Simulation summary

[GW (G0W0 from PBE)] ordered Ga0.5Al0.5Sb (P3m1, trigonal): calculated band gap = 0.78 eV
[WC] Au2 Bi1 (P6_3/mmc, hexagonal), under 1.5 GPa: calculated band gap = 0.00 eV; vs measured: Au2 Bi1 (Fd-3m) at ambient pressure: band gap 0 eV (a metal, no gap)
[HSEsol] ordered TiS1.5Se0.5 (P3m1, trigonal): calculated band gap = 0.00 eV
[PBEsol] Al1 B1 Sc3 (Pm-3m, cubic), under 6 GPa: volume = 18.3 Å³ per atom